Computed values

Ga3Se4 (space group P-43m), (100)-oriented surface
functional: r2SCAN
molecular H2O adsorption energy (DFT, r2SCAN): -0.69 eV

PrCoB (space group P4/nmm)
functional: r²SCAN+rVV10
rigidity modulus: 44 GPa
Young's modulus of elasticity: 108 GPa

NaHgGe (space group P21/c), (10-1)-oriented surface
functional: LDA
surface energy σ: 0.52 J/m^2

Y5Zn2Bi (space group I4/mcm)
functional: r²SCAN+rVV10
enthalpy of formation: -0.51 eV/atom

sulvanite Cu3NbTe4 (space group P-43m)
functional: r²SCAN+rVV10
crystal density: 6.20 g/cc
cohesive energy per atom: 3.73 eV/atom
DOS at the Fermi level: 0.086 per eV per atom

UGe3 (space group C2/m)
functional: r2SCAN
calculated energy band gap: 0.00 eV
experiment: UGe3 (Pm-3m): band gap = 0 eV (a metal, no gap)

Tm2Be2GeO7 (space group P-421m)
functional: r2SCAN
crystal density: 7.08 g/cc
signed distance to the hull of all other phases (positive above): 9 meV/atom

super-tetragonal BiFeO3, (100)-oriented surface
functional: the study of adsorption in HSE06 (starting from r²SCAN's structures)
adsorption energy E_ads of OH calculated with the HSE06 hybrid functional: 0.85 eV

Mg2CdZnO4 (space group I-42m)
functional: r2SCAN
electronic contribution to the dielectric constant from r2SCAN: 3.68

orthorhombic perovskite HoGaO3
functional: PBEsol
remark: 4f levels left out
calculated min. direct gap: 3.98 eV

CrN2 (space group P63/mmc)
functional: r2SCAN
bulk elastic modulus: 345 GPa
experiment: bulk modulus = 286 GPa (in situ high-pressure X-ray diffraction)

BaSiO3 (space group P21/c)
functional: r2SCAN
net magnetic moment μ: 0.00 μB per atom

Mn4RuGe3 (space group P-31m)
functional: r2SCAN
volume: 14.5 Å^3/atom

Ta2V3Ru (space group P-3m1)
functional: r²SCAN+rVV10
remark: 51% if the elements aren't told apart
largest {hkl} Wulff area fraction: 27 %

post-perovskite CaSnO3
functional: r2SCAN
net magnetic moment μ: 0.00 μB per atom

ordered Mg0.5Zn0.5O (space group Pna21), (010)-oriented surface
functional: r²SCAN+rVV10
surface energy σ: 1.51 J/m^2

Ag2HgGeS4 (space group Pc), (010)-oriented surface
functional: the study of adsorption in HSE06+D4 (starting from r²SCAN's structures)
energy of adsorption of CO from the D4-corrected HSE06 hybrid functional: -0.26 eV

L12 Fe3Pt (space group Pm-3m)
functional: r2SCAN
elongation ratio of the Wulff shape: 1
Wulff shape flatness: 1
area-weighted mean surface energy from the Wulff construction: 2.179 J/m^2
formation energy ΔEf for a 5 nm crystallite: 0.064 eV/atom
equilibrium morphology sphericity: 0.98

Ag3V4O12 (space group P1)
functional: r²SCAN+U+rVV10
remark: the magnetic order is undecided
net magnetic moment μ: 0.05 μB per atom

cubic In2Ge2O7, gap: HSE06, wavelength: 589, thickness: 500
functional: r²SCAN with independent particles and HSE06's gap, at long wavelengths
static refractive index in the independent-particle approximation: 1.99
long-wavelength birefringence in the independent-particle approximation: 0.000

ordered VW0.5Mo0.5 (space group Fm-3m)
functional: r2SCAN
enthalpy of formation: -0.10 eV/atom

La3MgCu3 (space group Cmcm)
functional: r2SCAN
net magnetic moment μ: 0.00 μB per atom

Y4MgGa12 (space group Im-3m)
functional: r²SCAN+rVV10
net magnetic moment μ: 0.00 μB per atom

Zn2AlO2N (space group Pca21), (130)-oriented surface
functional: r2SCAN
surface energy σ: 1.56 J/m^2

MnGa26N27 (space group Fm-3m), (100) surface
functional: r2SCAN
surface energy σ: 1.07 J/m^2

SrPbLa8Si6O26 (space group P3), gap: HSE06, wavelength: 589, thickness: 500
functional: an independent-particle absorption spectrum (r²SCAN, shifted to HSE06's gap)
calculated offset of the absorption edge above Eg: 0.13 eV
n(589 nm): 1.88
refractive-index anisotropy at 589 nm: 0.011

Cu3AsSe2S2 (space group C2)
functional: r²SCANh
net magnetic moment μ: 0.00 μB per atom

YRh3P2 (space group C2/m), (11-3)-oriented surface
functional: r2SCAN
surface energy σ: 1.48 J/m^2

Pt2Si (space group I4/mmm)
functional: LDA
bulk elastic modulus: 243 GPa

ZrGeTe4 (space group Cmc21)
functional: HSE06
calculated energy band gap: 0.67 eV
experiment: band gap = 0.5 eV (photoresponse onset)

Ag2CdSiS4 (space group I-42m)
functional: r²SCAN+rVV10
volume: 21.9 Å^3/atom

YZr3N4 (space group Pm-3m), (100)-oriented surface
functional: r2SCAN
E_ads(H) from r2SCAN: -0.58 eV
E_ads(N) from r2SCAN: -0.05 eV
r2SCAN adsorption energy of H relative to that of N: -0.54 eV